We ran vdW-DF-cx on Rb4OsO4 (C2/m) and found that its maximum local spin moment is 1.220 Bohr magnetons.

We ran HSEsol on Ca2NiN2 (I4/mmm) (strained +2.4% in shear between [001] and [110]) and found that its maximum local spin moment is 1.234 Bohr magnetons.

We ran HSE06 on Ba2FePtO6 (Fm-3m) and found that its maximum local spin moment is 4.122 Bohr magnetons.

We ran HSE06 on MgV2P2O10 (C2/m) (+2% uniaxial strain parallel to [010]) and found that its maximum local spin moment is 1.048 Bohr magnetons, its strain energy is 3.503 meV/atom and its stress along the uniaxial loading direction (positive for tension) is 4.972 GPa.

When Mn2GeCl6 (C2/m) (in the Mn2GeBr6 lattice) is calculated with r2SCAN, the maximum local spin moment is 4.547 Bohr magnetons.

We ran PBEsol on TlTiSe2 (C2/c) and found that its maximum local spin moment is 0.787 Bohr magnetons.

We ran HSE06 on Cr3AgS8 (C2/m) and found that its maximum local spin moment is 2.977 Bohr magnetons.

We ran rev-vdW-DF2 on Mo2VSe2Te4 (P3m1) and found that its maximum local spin moment is 0.890 Bohr magnetons.

When MgMn4Se2Te3 (I-4m2) (spins alternating (110) planes) is calculated with PBEsol, the maximum local spin moment is 4.036 Bohr magnetons and the total energy relative to the ferromagnetically initialized calculation is -234.0 meV per Mn atom.

We ran TASK on NaMnPO5 (P-1) (+4.5% shear strain between [001] and [010]) and found that its maximum local spin moment is 2.895 Bohr magnetons.

When BaNiTe2O8 (R-3) (UUD spin structure) is calculated with r2SCAN, the maximum local spin moment is 1.628 Bohr magnetons and the total energy relative to the ferromagnetically initialised calculation is 0.818 meV per Ni atom.

We ran HSE06 on CrMnSb2O8 (Cmmm) and found that its maximum local spin moment is 3.770 Bohr magnetons.

We ran HSE06 on BaMn2F6 (P-31m) (spin spiral, turn angle 120°) and found that its maximum local spin moment is 4.641 Bohr magnetons and its E − E(FM start) is -0.506 meV per Mn atom.

We ran r2SCAN on RbTiBr3 (P6_3/mmc) ((11-20) biaxial strain, ε = -0.8%) (remark: doubtful: the k-mesh, or the interpolation on it, may be too coarse) and found that its maximum local spin moment is 1.096 Bohr magnetons.

When Zr2V2S7Se (Cm) is calculated with HSE06, the maximum local spin moment is 1.278 Bohr magnetons.

We ran vdW-DF-cx on WMn4Al (F-43m) (remark: doubtful) and found that its maximum local spin moment is 0.285 Bohr magnetons.

We ran HSE06 on cubic iron(III) fluoride (Pm-3m) (↑↑↓↓) and found that its maximum local spin moment is 4.157 Bohr magnetons and its energy relative to the FM-initialized state is -28.55 meV per Fe atom. In the lab, FeF3 (Fd-3m) shows an ordered moment of 3.32 μB (for Fe, by neutron scattering).

We ran r2SCAN on In2MnZnF6 (Fm-3m) (-3% uniaxial strain along [110], other dimensions held) and found that its maximum local spin moment is 4.401 Bohr magnetons, its local orbital moment on the most magnetic species is 0.002 Bohr magnetons, its strain energy is 4.854 meV/atom and its stress along the uniaxial loading direction (positive for tension) is -3.712 GPa.

When C6H6Cl6FeO9Ru2 (P-1) (pressurized to 0.5 GPa) is calculated with DD-RSH-CAM, the maximum local spin moment is 3.668 Bohr magnetons.

We ran OFR2 on SnB2VO6 (R-3) (-0.8% uniaxial strain parallel to [0001]) and found that its maximum local spin moment is 0.999 Bohr magnetons.

When Mg2FeO4 (Cmmm) (spins 120° spiral) is calculated with HSE06, the maximum local spin moment is 2.069 Bohr magnetons.

When CrAlF6 (P4/mmm) (spins up-up-down) is calculated with r2SCAN, the maximum local spin moment is 2.346 Bohr magnetons and the magnetic energy difference ΔE vs. the FM-start calculation is -22.70 meV per Cr atom.

We ran HSE06 on Ba4TiRuO8 (Cmmm) and found that its maximum local spin moment is 1.493 Bohr magnetons.

We ran PBEsol+SOC on CaEuFe4Si4 (Cmmm) ((010) biaxial strain, ε = -3%) and found that its maximum local spin moment is 6.309 Bohr magnetons and its maximum absolute site-resolved orbital moment m_orb is 0.505 Bohr magnetons.

We ran PBE on Hf2Ni21C6 (Fm-3m) and found that its maximum local spin moment is 0.000 Bohr magnetons.

We ran PBEsol on Ba4IrO6 (R-3c) and found that its maximum local spin moment is 0.538 Bohr magnetons.

When VMn2GaO6 (R3) ((0001) biaxial strain, ε = -1.6%) is calculated with HSE06, the maximum local spin moment is 4.252 Bohr magnetons.

We ran r2SCAN on Ba2RuFeO6 (Fm-3m) and found that its maximum local spin moment is 4.019 Bohr magnetons.

We ran TASK on MgV2O5 (Cmcm) (pressurized to 12 GPa) and found that its maximum local spin moment is 1.119 Bohr magnetons.

We ran LDA on C14H20CuF12N2O2 (P2/c) (at 1.5 GPa) and found that its maximum local spin moment is 0.495 Bohr magnetons.

We ran PBE0 on CdMnSe2 (R3m) (remark: not the ground state) and found that its maximum local spin moment is 4.527 Bohr magnetons.

When La2MnAlO6 (P4/mmm) is calculated with HISS, the maximum local spin moment is 3.433 Bohr magnetons.